Formula  Space group  Theory  Theoretical minimum direct band gap [eV]  Theoretical electronic band gap Eg with SOC included [eV]  lab value
zinc-blende AsGa  F-43m  hybrid DFT (HSE06)  1.45  1.33  band gap 1.42 eV (zincblende, 300 K, spectroscopic ellipsometry), band gap 1.42 eV (cubic, direct)
trigonal BaCu2S4Sn  P3121  hybrid DFT (HSE06)  1.61  1.59  band gap 1.88 eV (UV-vis diffuse reflectance), band gap 1.96 eV (powder)